{"formula": "ordered Zr1.5Ti1.5BS2", "sg": "#187", "xc": "r2SCAN", "V/N [A^3/atom]": 15.4}
{"formula": "Pt6Ag2B", "sg": "#225", "xc": "r2SCAN", "V/N [A^3/atom]": 15.0}
{"formula": "LiCuNiF6", "sg": "#146", "xc": "r2SCAN+U", "V/N [A^3/atom]": 10.8}
{"formula": "SrNiRhSi2", "sg": "I-4m2", "xc": "r2SCAN", "V/N [A^3/atom]": 17.3}
{"formula": "FeB3O6", "sg": "#194", "xc": "r2SCAN+U", "V/N [A^3/atom]": 12.7}
{"formula": "SnF3", "sg": "Fm-3m", "xc": "PBE", "V/N [A^3/atom]": 21.3}
{"formula": "ScTiN2", "sg": "#141", "xc": "r2SCAN", "V/N [A^3/atom]": 10.3}
{"formula": "CaCdPb", "sg": "#186", "xc": "PBE", "V/N [A^3/atom]": 28.7}
{"formula": "BiGaO3", "sg": "#8", "xc": "r2SCAN", "V/N [A^3/atom]": 13.0}
{"formula": "InOH", "sg": "Pmn21", "xc": "rev-vdW-DF2", "V/N [A^3/atom]": 14.9}
{"formula": "EuNiGa", "sg": "#62", "xc": "r2SCAN", "V/N [A^3/atom]": 19.0}
{"formula": "K2Ti(TeO3)3", "sg": "P63/m", "xc": "r2SCAN", "V/N [A^3/atom]": 19.8}
{"formula": "Ca2AsBr", "sg": "#166", "xc": "r2SCAN+rVV10", "V/N [A^3/atom]": 27.8}
{"formula": "CaF2·6H2O", "sg": "C2", "xc": "r2SCAN+D3", "V/N [A^3/atom]": 8.8}
{"formula": "NdPtSi", "sg": "I41md", "xc": "PBE", "V/N [A^3/atom]": 21.5}
{"formula": "KSb", "sg": "#14", "xc": "PBE", "V/N [A^3/atom]": 39.7, "measured": "volume = 37.95 Å³/atom (diffraction)"}